Calculated properties

La2Zr2SiO9 [C2/m] by r²SCAN -> atomic volume 13.8 A^3/atom
LuB12 [Fm-3m] by r2SCAN+D3(BJ) -> atomic volume 7.8 A^3/atom
C5H8NO3PS [P21/c], at 3 GPa by rVV10 -> atomic volume 9.1 A^3/atom; vs experiment: C5H8NO3PS (P21/c) at ambient pressure: volume 10.47 Å³/atom (180 K, diffraction)
Na2MoOCl5 [I4mm] by HSE06 -> atomic volume 29.4 A^3/atom
Ca2Ni3CuGaSi [P3m1] by MACE-MPA-0 (machine-learned potential) -> atomic volume 18.0 A^3/atom
Ti2ZrSe5Te [P3m1], biaxially strained by -3% in the (0001) plane by optPBE-vdW -> atomic volume 24.1 A^3/atom
ordered Ca5N2Se0.5S1.5 [P1] by r²SCAN -> atomic volume 20.9 A^3/atom
MnFe3Pd3Ni [Pmm2], at 8 GPa by PET-OMat-S (machine-learned potential) -> atomic volume 12.0 A^3/atom
AuCuBr6 [R-3], biaxially strained by -3% in the (0001) plane by PET-OMat-S (machine-learned potential) -> atomic volume 27.7 A^3/atom
Mg3Ga2O6 [R3m] by PBEsol -> atomic volume 11.1 A^3/atom
Cs2SrSnGeSe4 [Cm] by r²SCAN -> atomic volume 34.1 A^3/atom
Mn4NiAl5 [P4/mmm], +1% biaxial strain in the (100) plane by r²SCAN -> atomic volume 13.3 A^3/atom
InSbSe2 [C2/m] by r²SCAN -> atomic volume 30.5 A^3/atom
Ag3NbS3Te [R3m] by HSE06 -> atomic volume 29.6 A^3/atom
CeSi [Pnma], -1.6% uniaxial strain along [010] by PBEsol -> atomic volume 22.1 A^3/atom; vs experiment: unstrained CeSi (Pnma): volume 24.42 Å³/atom (diffraction)
Ni4AgGa [Cmmm] by r²SCAN -> atomic volume 12.0 A^3/atom